{"formula": "Ge2SSe", "sg": "R-3m", "xc": "GGA-PBE", "remark": "without LO-TO splitting", "highest optical phonon frequency at Γ [cm⁻¹]": 193}
{"formula": "orthorhombic barium titanate", "xc": "GGA-PBEsol", "remark": "without LO-TO splitting", "highest optical phonon frequency at Γ [cm⁻¹]": 520, "measured": "highest zone-centre phonon = 532 cm⁻¹ (Raman scattering)"}
{"formula": "Hg3SSe2", "sg": "I-4m2", "case": "using the Cd3SSe2 cell parameters", "xc": "GGA-PBE", "remark": "without LO-TO splitting", "highest optical phonon frequency at Γ [cm⁻¹]": 227}
{"formula": "aluminum gallium sulfide Al3GaS6", "sg": "R3", "xc": "MACE-MPA-0+D3(BJ) (machine-learned potential)", "remark": "without LO-TO splitting", "highest optical phonon frequency at Γ [cm⁻¹]": 389}
{"formula": "spinel manganese gallate", "xc": "PET-OMat-S (machine-learned potential)", "remark": "without LO-TO splitting", "highest optical phonon frequency at Γ [cm⁻¹]": 662}
{"formula": "germanium", "xc": "WC", "remark": "without LO-TO splitting", "highest optical phonon frequency at Γ [cm⁻¹]": 286, "measured": "highest zone-centre phonon = 300.5 cm⁻¹ (diamond cubic, 300 K, micro-Raman spectroscopy)"}
{"formula": "yttrium silver indium hydride YAg2InH8", "sg": "I-4", "xc": "PET-MAD-S 1.6 (machine-learned potential)", "remark": "without LO-TO splitting", "highest optical phonon frequency at Γ [cm⁻¹]": 1444}
{"formula": "CaBrCl", "sg": "P2/m", "case": "+2.4% biaxial strain in the (001) plane", "xc": "GGA-PBEsol", "remark": "without LO-TO splitting", "highest optical phonon frequency at Γ [cm⁻¹]": 227}